Simulation summary

In experiments on Ca2CdAs2 (Cmc21), the band gap is 1.0 eV (UV/vis absorption). Calculations on Ca2CdAs2 (Cmc21) with DFT (PBEsol) yield a calculated band gap of 0.91 eV. With HSE06 hybrid DFT, we obtain for the ordered Bi2S1.5Se1.5(010) surface (Pmc21) (thickness t = 11.5 Å) a calculated band gap of 2.05 eV.